Simulation summary

Task: estimate the r²SCAN+rVV10 result for MoO₃ (molybdic anhydride) in Cmcm (-2% axial strain in the [100] direction).
Answer: distance from O to its farthest first-shell neighbor 1.937 Å and mean transverse strain ε_trans 0.476 %

Q: What does MACE-MPA-0 (machine-learned potential) give for HgSn₅Se₆ in C2/m?
A: The bulk modulus K is 46 GPa.

Task: estimate the vdW-DF2 result for Hf3PtS8 in P-3m1.
Answer: ΔHf -1.45 eV atom⁻¹

Task: estimate the DFT (PBEsol) result for TaNbB3 in Amm2 (+1.5% uniaxial strain along [010], other dimensions held).
Answer: calculated E_gap 0.00 eV

Q: What does SOGGA11-X give for eta-uranic oxide?
A: The calculated lowest direct bandgap is 6.225 eV.
In the lab, UO3 (P21) shows a band gap of 2.17 eV (experimental value quoted from Idriss).

Task: estimate the HSE06 hybrid DFT result for TaO₂ (tantalum(IV) oxide) in P2₁/c.
Answer: calculated lowest direct bandgap 1.374 eV
In the lab, TaO2 (P42/mnm) shows a band gap of 0.3 eV (film, spectroscopic ellipsometry).

Task: estimate the BEEF-vdW result for AlGaNSb in P3m1.
Answer: reflectance (589 nm) 20.52 %, real part of the complex refractive index at 589 nm 2.442, imaginary part of the refractive index at 589 nm 0.666, real part of the complex refractive index at 193 nm 1.335 and imaginary part of the refractive index at 193 nm 2.460

Task: estimate the r2SCAN meta-GGA result for AgSrTeBr in P4/nmm.
Answer: average volume per atom 28.7 A^3/atom

Q: What does PET-OMAD-S (machine-learned potential) give for Cu2HfP2 in P-3m1 (-1.5% biaxial strain in the (0001) plane) (remark: without LO-TO splitting)?
A: The highest phonon wavenumber at q = 0 (without LO–TO splitting) is 370 1/cm.

Task: estimate the r²SCAN+rVV10 result for FeRuBa₂O₆ in Fm3̄m (+1.5% axial strain in the [111] direction).
Answer: total magnetic moment per atom 0.80 μB per atom

Task: estimate the DFT-LDA result for In₈AuAg₃ in I4/m (remark: doubtful: it includes the strain energy of another functional's geometry).
Answer: ΔHf -0.08 eV atom⁻¹

Q: What does PBEsol+SOC give for Au₂Cr in I4/mmm?
A: The electronic DOS in a window of about ±0.4 eV centered on the Fermi energy is 0.701 states/eV per atom, the maximum spin magnetic moment on a single atom is 3.321 μ_B and the maximum absolute local orbital moment is 0.043 μ_B.

Q: What does HSE06 hybrid DFT give for 3R-silver gallate (+1.6% strain along the [0001] axis, no transverse cell relaxation)?
A: The calculated E_gap is 1.92 eV.
In the lab, unstrained AgGaO2 (α, delafossite, R-3m) shows a band gap of 2.38 eV.

Task: estimate the MVS result for Sc4NiZnAlGa in R3m.
Answer: calculated E_gap 0.00 eV

Task: estimate the SevenNet-0 (machine-learned potential) result for Al₄PtRu₃ in Pmmm (remark: without LO-TO splitting).
Answer: highest phonon wavenumber at q = 0 (without LO–TO splitting) 314 1/cm

Q: What does MACE-MPA-0 (machine-learned potential) give for PdPt₄MgSb in P4/mmm (biaxial ε∥ = -1.5%, (001) plane)?
A: The strain energy is 4.715 meV atom⁻¹ and the ⟨σ∥⟩ (tension positive) is -3.043 GPa.